DFT results

Crystal  Symmetry  System  Functional  Remark  Result  lab value
Y8InSe4  I4/m  (101) surface, 7.5 Å film  PET-OMat-S (machine-learned potential)  -  surface energy γ 0.83 J/m2  -
Ti4Ta2MoWAl16  Pm  -  GGA-PBEsol  doubtful: the cells may differ in a second way, such as a distortion that only some of them made, so their differences needn't come from the stated change  D(E) averaged from about 0.4 eV below to about 0.4 eV above EF 0.522 states/eV per atom; mixing enthalpy with respect to Amm2 Ti2TaMoAl8 and Amm2 Ti2TaWAl8 -2.089 meV atom⁻¹  -
tetragonal BaMoO4  -  -  HSE06 hybrid DFT  -  atomic volume 16.8 Å³/atom  volume = 16.67 Å³/atom (298 K, diffraction)
SrH2S2  P-3m1  -  rVV10  -  atomic volume 21.6 Å³/atom  -
Mg3Sc2SiO8  Cm  Bi substitutional on Mg (site 1 of 3), 1 out of 6  PET-OMat-S (machine-learned potential)  -  substitutional energy 5.59 eV  -
Mg5Pt3  I4/mcm  (101) surface, 7.0 Å film  r2SCAN+SOC  -  work function φ 3.66 eV  -
MgB2GeO6  R-3  neutral O vacancy, 40-atom cell  DSH  -  theoretical widest band gap in the vicinity of the Fermi level 6.869 eV; theoretical E_gap (HOMO-LUMO) 6.869 eV  -
Sc5TiAs6  C2/m  (010) surface plane, film thickness 11.4 Å  GGA-PBEsol  -  surface energy γ 1.47 J/m2  -
MgAgP  F-43m  neutral Mg-site vacancy, 24 atoms per supercell, pure elements as reference  LAK  doubtful: it includes the strain energy of another functional's geometry  formation energy 1.81 eV  -
Pb10Mg2Te5Se6S  I4mm  -  HSE06 hybrid DFT  doubtful: the cell and its end members may not have kept one structure  mixing enthalpy with respect to P4/mmm Pb5MgSe3S3 and P4/mmm Pb5MgTe3Se3 4.248 meV atom⁻¹  -
RbCl2F  P4/mmm  (110) surface plane, film thickness 14.0 Å  r2SCAN+rVV10  -  E_vac − E_CBM 3.67 eV  -
KGeVCl6  P312  (11-20) surface plane, film thickness 6.5 Å  r2SCAN+rVV10  doubtful: the result may have an error that comes from the set-up or the analysis  maximum local spin moment 1.757 Bohr magnetons  -
In3Ga2N5  Imm2  neutral In-site vacancy (site 2 of 2), 30-atom supercell  HSE06 hybrid DFT  -  theoretical widest band gap in the vicinity of the Fermi level 1.202 eV; theoretical E_gap (HOMO-LUMO) 1.202 eV; net spin magnetisation per cell 3 Bohr magnetons; maximum local spin moment 0.732 Bohr magnetons  -
Co5NiS8  I-4m2  neutral Ni-on-S antisite (next to 3 Co and 1 Ni), 28 atoms per supercell, pure elements as reference  GGA-PBEsol  -  formation energy 3.52 eV  -
V2GaSi3  Fdd2  -  r2SCAN meta-GGA  -  theoretical VBM–CBM gap 0.00 eV  -
CsRb3Cu2As2  Pm  neutral As-on-Cu antisite, 32 atoms per supercell, pure elements as reference  HSE06 hybrid DFT  doubtful: it includes the strain energy of another functional's geometry  formation energy 0.36 eV  -